Calculated properties

According to r²SCAN, monoclinic La2MnNbO6 [P21/c] has a crystal density of 6.52 g/cc and an atomization energy per atom of 6.58 eV/atom.
According to r²SCAN, CsCo2Se2 [I4/mmm] has a ΔHf of -0.61 eV/atom.
According to r2SCAN+D4, tetragonal germanium tetrahydride [I4/mmm] has a magnetic moment per atom of 0.00 μ_B/atom.
According to PBEsol+DMFT at 600 K, paramagnetic, rhombohedral KNi3TeO8 [R-3] (double counting: following, kelvin: 600) has a theoretical energy gap of the paramagnetic state from dynamical mean-field theory of 0.5 eV, a largest screened local moment along one axis from paramagnetic DMFT of 1.0 Bohr magnetons and a maximum root-mean-square z component of the instantaneous local moment in DMFT of 1.37 Bohr magnetons.
In the lab, MoN (phase not stated) shows a formation enthalpy of -70 kJ/mol. According to r²SCAN, rhombohedral molybdenum mononitride [R-3m] has a ΔHf of -0.43 eV/atom.
According to r2SCAN+U, orthorhombic CoCrO(PO4) [Imma] has a V/N of 10.9 Å^3/atom.
When KTlCl4 (I41/a) is measured, the volume is 30.33 Å³/atom (diffraction). According to r2SCAN+rVV10, KTlCl4 [I41/a] has a V/N of 29.5 Å^3/atom.
According to r²SCAN, triclinic Mg3Hf2Ta2S8 [P1] has a V/N of 17.5 Å^3/atom.
According to r²SCAN, tetragonal magnesium metavanadate [I4122] has a theoretical energy gap of 3.47 eV.
At the HSE06 level, Li2Fe3RuO8 [Cc] shows a theoretical Eg (direct) of 2.12 eV and a crystal density of 4.76 g/cc.
According to r2SCAN+U, orthorhombic iron(II) selenate [Cmcm] has a theoretical Eg (direct) of 2.11 eV.
According to r²SCAN, monoclinic RePSe [P21/c] has a crystal density of 9.83 g/cc, an energy above the lowest-energy combination of other phases of 129 meV atom⁻¹, an atomization energy per atom of 4.81 eV/atom and a density of states at the Fermi level of 0.04 per eV per atom.